Calculated properties

We ran GGA-PBEsol on orthorhombic Pd2Sr2Li (space group Immm) and found that its ρ(300 K) for 8 nm × 8 nm wire is 17.4 micro-ohm cm. When InAlSb2 (space group P3m1) is calculated with HSE, the calculated direct band gap is 1.14 eV. We ran HSE on cubic LaH3 and found that its total magnetic moment per atom is 0.0 μB/atom. We ran r²SCAN on monoclinic LaP5 (space group P21/m) and found that its calculated bandgap is 0.1 eV. We ran r²SCAN on cubic Hg2CaSr (space group Fm-3m) and found that its formation energy from the elements is -0.6 eV per atom. We ran isotropic Eliashberg theory in r²SCAN on thiospinel Zr2CuS4 and found that its isotropic Eliashberg T_c is 1.2 K. We ran r²SCAN on trigonal Ta4Ba5O15 (space group P-3m1) and found that its cell volume per atom is 14 Å^3/atom. When Ta4Ba5O15 (P-3m1) is measured, the volume is 14.23 Å³/atom (diffraction). We ran GGA-PBE on cubic AgLi2Ge (space group Fm-3m) and found that its formation energy from the elements is -0.2 eV per atom.